First-principles data

[GGA-PBEsol] LaMnO3 [R-3c, No. 167], ferromagnetic order: total magnetic moment per atom = 0.74 Bohr magnetons per atom
[LDA] LiAg2H6 [P321], +3% biaxial strain in the (10-10) plane: D(E) averaged from about 0.2 eV below to about 0.2 eV above E_F = 0.111 states/eV per atom, energy relative to the unstrained structure = 4.296 meV atom⁻¹, mean in-plane normal stress in the tension-positive convention = 2.648 GPa
[GW (G₀W₀@PBEsol)] BiYO2Te [I4mm, No. 107], ε_[100] = +2.4%, uniaxial: theoretical E_g (direct) = 1.822 eV
[GGA-PBEsol] MgCd2ZnO4 [P3m1, No. 156]: a-axis lattice constant = 3.389 angstrom, lattice constant c = 11.25 angstrom, mass density = 5.619 g cm⁻³, average nearest-neighbor distance ⟨d_NN⟩ = 2.022 angstrom
[PET-OMAD-S (machine-learned potential)] MgPb3S2Se2 [Cm, No. 8]: Hill shear modulus = 25.88 GPa, Hill Young's modulus E_H = 66.53 GPa
[GGA-PBEsol] Y2PbTiO6 [R32]: volume per atom = 14.6 Å³ per atom
[LAK] Pb2TiNbO6 [P4/mmm, No. 123]: total magnetic moment per atom = 0.06 Bohr magnetons per atom
[GGA-PBE] Nb2WVO8 [Pmmm, No. 47]: D(E) averaged from about 0.4 eV below to about 0.4 eV above E_F = 0.471 states/eV per atom, DOS spin polarization near E_F = 30.06 %, largest single-site spin moment (m_max) = 1.444 μ_B
[HSE] HfZrTi2O8 [Cmm2, No. 35], ε_[100] = -1%, uniaxial: theoretical E_g (direct) = 4.033 eV
[rev-vdW-DF2] CdCl2-type NiCl2: lowest q = 0 optical phonon frequency ν_opt (minus sign if imaginary) = 168.0 1/cm
[GGA-PBE] Ti2NbVSi4 [Pmmm, No. 47]: D(E) averaged from about 0.2 eV below to about 0.2 eV above E_F = 0.593 states/eV per atom
[HSE] KTaO3 [Pm-3m, No. 221], (001) plane strained biaxially by -1.2%: theoretical E_g (direct) = 3.679 eV; vs lab value: unstrained KTaO3 (Pm-3m): smallest direct gap 4.15 eV (295 K, spectroscopic ellipsometry)
[r²SCAN] BaTiO3 [Amm2] (remark: doubtful: it includes the strain energy of another functional's geometry): total energy with respect to the R3m structure = 0.41 meV atom⁻¹
[GGA-PBE] ordered W0.5Mo0.5 [Cmmm, No. 65]: D(E) averaged from about 0.2 eV below to about 0.2 eV above E_F = 0.539 states/eV per atom, average band velocity magnitude at E_F = 7.543 10⁵ m/s
[PET-OMAD-S (machine-learned potential)] Ga3AlN2Sb2 [Pmm2]: Hill shear modulus = 26.25 GPa, Hill Young's modulus E_H = 70.59 GPa
[MACE-MPA-0 (machine-learned potential)] Sc2O2Se [I4/mmm, No. 139]: Hill shear modulus = 30.00 GPa, Hill Young's modulus E_H = 80.52 GPa, elastic tensor component C11 = 213.2 GPa, elastic tensor component C12 = 47.01 GPa, elastic tensor component C13 = 29.44 GPa, elastic tensor component C33 = 144.8 GPa